Simulation summary

Zr₂PbCaO₆ (No. 1) / r²SCAN / mean atomic volume: 13.8 A^3/atom
Sn₅SbTe₄ (No. 87) / r2SCAN+rVV10 / mean atomic volume: 30.8 A^3/atom
Sc2MoGe2 (P4/mbm) / r²SCAN / mean atomic volume: 18.0 A^3/atom
Ni₂Mg₃Sc₂ (No. 65) / r²SCAN / mean atomic volume: 19.1 A^3/atom
Ir₂Lu (No. 227) / r²SCAN / mean atomic volume: 17.3 A^3/atom [experimental value: volume = 17.30 Å³/atom (diffraction)]
arsenopyrite-type RhP₂ (No. 14) / r²SCAN / mean atomic volume: 15.1 A^3/atom
MoTa₂B₂ (No. 127) / r²SCAN / mean atomic volume: 12.1 A^3/atom
InScSe₃ (No. 36) / HSE06+D3 / mean atomic volume: 24.2 A^3/atom